Simulation summary

crystal & symmetry & system & method & remark & result & lab value \\
\hline
trigonal Ti3Ta3Al2C4 & P-3m1, No. 164 & - & PBEsol & - & elastic constant C33 331.6 GPa; elastic constant C44 156.3 GPa & - \\
rhombohedral PdCo3Si4 & R3, No. 146 & - & PBE & - & elastic constant C33 329.1 GPa; elastic constant C44 77.55 GPa; Poisson's ratio (Hill average) 0.317; longitudinal speed of sound in a polycrystal 6.652 km/s; transverse speed of sound in a polycrystal 3.443 km/s; elastic Debye temperature 505.2 K & - \\
wurtzite aluminium arsenide & - & - & SCAN & - & elastic constant C33 164.6 GPa; elastic constant C44 35.63 GPa; Poisson's ratio (Hill average) 0.260; Vickers hardness (empirical estimate) 6.642 GPa; longitudinal speed of sound in a polycrystal 6.045 km/s; transverse speed of sound in a polycrystal 3.443 km/s & AlAs (F-43m): longitudinal speed of sound = 5.7 km/s (approximate, derived from GaAs/AlAs superlattice line frequencies with elastic model, along growth axis, Raman folded acoustic phonons); AlAs (zincblende, F-43m): Poisson's ratio = 0.3, Vickers hardness = 5 GPa \\
trigonal ordered In0.5Al0.5As & P3m1, No. 156 & - & PBEsol & - & elastic constant C33 128.2 GPa; elastic constant C44 25.49 GPa; Poisson's ratio (Hill average) 0.288; Vickers hardness (empirical estimate) 4.712 GPa; longitudinal speed of sound in a polycrystal 4.689 km/s; transverse speed of sound in a polycrystal 2.561 km/s & - \\
calcite-type GaBO3 & R-3c & - & PBE & - & elastic constant C33 255.4 GPa; elastic constant C44 76.99 GPa; Poisson's ratio (Hill average) 0.273; longitudinal speed of sound in a polycrystal 8.112 km/s; transverse speed of sound in a polycrystal 4.535 km/s; elastic Debye temperature 725.0 K & - \\
NbSiBi & P4/nmm & - & PBEsol & - & elastic constant C33 194.1 GPa; elastic constant C44 102.4 GPa; Poisson's ratio (Hill average) 0.216; longitudinal speed of sound in a polycrystal 5.056 km/s; transverse speed of sound in a polycrystal 3.043 km/s; elastic Debye temperature 374.8 K & - \\
hexagonal cadmium monosulfide & P63mc, No. 186 & in the CdSe lattice & PBE & - & elastic constant C33 57.45 GPa; elastic constant C44 16.43 GPa; Poisson's ratio (Hill average) 0.227; longitudinal speed of sound in a polycrystal 3.584 km/s; transverse speed of sound in a polycrystal 2.129 km/s; elastic Debye temperature 226.9 K & unstrained CdS (P63mc): C33 = 93.6 GPa; unstrained CdS (hexagonal, P63mc): Poisson's ratio = 0.38 (293 K, polycrystal average from single-crystal data); unstrained CdS (wurtzite, P63mc): C44 = 14.3 GPa (single crystal, isothermal, static bending and torsion), longitudinal speed of sound = 4.24 km/s, transverse speed of sound = 1.84 km/s, Debye temperature = 219.32 K (from elastic constants) \\
hexagonal diamond (carbon) & - & - & revPBE & - & elastic constant C33 1249 GPa; elastic constant C44 443.0 GPa & - \\
trigonal Cu2ScGaO4 & P-3m1, No. 164 & - & PBE & - & elastic constant C33 395.5 GPa; elastic constant C44 24.08 GPa; Poisson's ratio (Hill average) 0.342; longitudinal speed of sound in a polycrystal 6.276 km/s; transverse speed of sound in a polycrystal 3.072 km/s; elastic Debye temperature 445.1 K & - \\
rhombohedral BiLaO3 & R3c, No. 161 & at a pressure of 5 GPa & r²SCAN+rVV10 & - & elastic constant C33 119.6 GPa; elastic constant C44 19.78 GPa; Poisson's ratio (Hill average) 0.401; longitudinal speed of sound in a polycrystal 4.003 km/s; transverse speed of sound in a polycrystal 1.626 km/s; elastic Debye temperature 219.8 K & - \\
rhombohedral PbGe2Si7 & R3m, No. 160 & - & GFN1-xTB (tight binding) & - & elastic constant C33 124.2 GPa; elastic constant C44 25.64 GPa & - \\
hexagonal ordered LaPd2Ga1.5Al1.5 & P6/mmm, No. 191 & - & PBEsol & - & elastic constant C33 210.3 GPa; elastic constant C44 55.27 GPa & - \\
NaLaZr2O6 & P4/mmm & at 12 GPa & PBE & - & elastic constant C33 397.7 GPa; elastic constant C44 44.53 GPa & - \\
hexagonal AlY6Li & P-6m2, No. 187 & - & PBE & - & elastic constant C33 69.75 GPa; elastic constant C44 22.33 GPa & - \\
rhombohedral ordered In0.5Al0.5N & R-3m, No. 166 & - & PBEsol & - & elastic constant C33 469.2 GPa; elastic constant C44 121.4 GPa; Poisson's ratio (Hill average) 0.241; longitudinal speed of sound in a polycrystal 7.635 km/s; transverse speed of sound in a polycrystal 4.462 km/s; elastic Debye temperature 674.5 K & - \\
trigonal MgCdHgS3 & P3m1, No. 156 & - & PBEsol & - & elastic constant C33 90.80 GPa; elastic constant C44 14.43 GPa; Poisson's ratio (Hill average) 0.371; longitudinal speed of sound in a polycrystal 4.063 km/s; transverse speed of sound in a polycrystal 1.838 km/s; elastic Debye temperature 213.2 K & - \\
rhombohedral Y4AgHg2Cd & R-3m, No. 166 & - & PBEsol & - & elastic constant C33 128.9 GPa; elastic constant C44 26.33 GPa; Poisson's ratio (Hill average) 0.319; longitudinal speed of sound in a polycrystal 3.660 km/s; transverse speed of sound in a polycrystal 1.889 km/s; elastic Debye temperature 217.4 K & - \\
trigonal SnZr2WS8 & P3m1, No. 156 & - & GFN1-xTB (tight binding) & doubtful: it relaxed to a cell whose proportions differ from the given one's by over 8% & elastic constant C33 71.06 GPa; elastic constant C44 5.80 GPa & - \\
trigonal In3PSb2 & P3m1, No. 156 & - & PBEsol & - & elastic constant C33 90.80 GPa; elastic constant C44 20.01 GPa; Poisson's ratio (Hill average) 0.301; Vickers hardness (empirical estimate) 3.342 GPa; longitudinal speed of sound in a polycrystal 3.773 km/s; transverse speed of sound in a polycrystal 2.015 km/s & - \\
Cd3S2Se & I-4m2 & - & PBE+D3(BJ) & - & elastic constant C33 65.94 GPa; elastic constant C44 22.18 GPa; Poisson's ratio (Hill average) 0.377; longitudinal speed of sound in a polycrystal 3.887 km/s; transverse speed of sound in a polycrystal 1.726 km/s; elastic Debye temperature 194.6 K & - \\
2H-zinc monoselenide & - & - & PBEsol & - & elastic constant C33 124.3 GPa; elastic constant C44 23.32 GPa; Poisson's ratio (Hill average) 0.312; longitudinal speed of sound in a polycrystal 4.389 km/s; transverse speed of sound in a polycrystal 2.293 km/s; elastic Debye temperature 270.8 K & ZnSe (F-43m): Poisson's ratio = 0.298 (isotropic average of measured elastic constants), longitudinal speed of sound = 4.27 km/s (298 K), transverse speed of sound = 2.46 km/s; ZnSe (cubic, F-43m): Debye temperature = 270 K (single crystal) \\
cinnabar-type mercury(II) selenide & - & in the HgS lattice & PBE+D3(BJ) & - & elastic constant C33 76.59 GPa; elastic constant C44 28.27 GPa; Poisson's ratio (Hill average) 0.324 & unstrained HgSe (F-43m): Poisson's ratio = 0.361 (isotropic average of measured elastic constants) \\
zinc monoxide & - & - & PBEsol & - & elastic constant C33 215.8 GPa; elastic constant C44 35.86 GPa; Poisson's ratio (Hill average) 0.374; longitudinal speed of sound in a polycrystal 5.889 km/s; transverse speed of sound in a polycrystal 2.645 km/s; elastic Debye temperature 390.2 K & C33 = 210.9 GPa (single crystal, 300 K), C44 = 42.47 GPa (hexagonal, single crystal, 298 K), Poisson's ratio = 0.35, longitudinal speed of sound = 6.35 km/s, transverse speed of sound = 2.833 km/s (wurtzite, single crystal, 293 K, Hill average from single-crystal constants, ultrasonic pulse), Debye temperature = 440 K (calorimetric, adiabatic calorimetry below 20 K) \\
trigonal HfSnTe4 & P-3m1, No. 164 & - & optB88-vdW & - & elastic constant C33 27.53 GPa; elastic constant C44 5.79 GPa & - \\
SiC & P-6m2 & - & LDA & - & elastic constant C33 559.6 GPa; elastic constant C44 112.8 GPa; Poisson's ratio (Hill average) 0.178; longitudinal speed of sound in a polycrystal 11.77 km/s; transverse speed of sound in a polycrystal 7.367 km/s; elastic Debye temperature 1099 K & SiC (adamantine): Debye temperature = 1185 K (single crystal); SiC (phase not stated): longitudinal speed of sound = 12.5 km/s (macroscopically isotropic), transverse speed of sound = 7485 m/s (ceramic); SiC (α, P63mc): Poisson's ratio = 0.19 (ceramic) \\
trigonal ordered GaP0.5Sb0.5 & P3m1, No. 156 & in the In2PSb lattice & PBE & - & elastic constant C33 54.90 GPa; elastic constant C44 21.92 GPa; Poisson's ratio (Hill average) 0.014; longitudinal speed of sound in a polycrystal 3.439 km/s; transverse speed of sound in a polycrystal 2.414 km/s; elastic Debye temperature 247.6 K & - \\
trigonal LiAgCl2 & P3m1, No. 156 & - & PBE & - & elastic constant C33 44.55 GPa; elastic constant C44 5.54 GPa & - \\
tetragonal Sr2HfNbO6 & P4/mmm, No. 123 & - & PBE & - & elastic constant C33 319.8 GPa; elastic constant C44 64.64 GPa & - \\
tetragonal ordered In0.5Al0.5P & P-4m2, No. 115 & - & PBEsol & - & elastic constant C33 107.2 GPa; elastic constant C44 49.60 GPa; Poisson's ratio (Hill average) 0.287; Vickers hardness (empirical estimate) 5.736 GPa; longitudinal speed of sound in a polycrystal 5.847 km/s; transverse speed of sound in a polycrystal 3.196 km/s & - \\
hexagonal ReSSe & P-6m2, No. 187 & - & PBE+D3(BJ) & - & elastic constant C33 72.56 GPa; elastic constant C44 25.59 GPa & - \\
tetragonal ordered Cs0.5Rb0.5I & P4/mmm, No. 123 & - & PBE+D3(BJ) & - & elastic constant C33 26.74 GPa; elastic constant C44 6.52 GPa; Poisson's ratio (Hill average) 0.243; longitudinal speed of sound in a polycrystal 2.323 km/s; transverse speed of sound in a polycrystal 1.353 km/s; elastic Debye temperature 125.1 K & - \\
tetragonal ordered PbS0.2Se0.8 & I4/mmm, No. 139 & - & PBEsol & - & elastic constant C33 140.0 GPa; elastic constant C44 17.74 GPa; Poisson's ratio (Hill average) 0.265; longitudinal speed of sound in a polycrystal 3.409 km/s; transverse speed of sound in a polycrystal 1.929 km/s; elastic Debye temperature 210.6 K & - \\